First-principles data

| Compound | Symmetry | Method | ΔHf [eV/atom] | measured |
|---|---|---|---|---|
| monoclinic lithium carbonate | C2 | r²SCAN+rVV10 | -2.05 | Li2CO3 (C2/c): formation enthalpy = -1200 kJ/mol (thermochemical compilation) |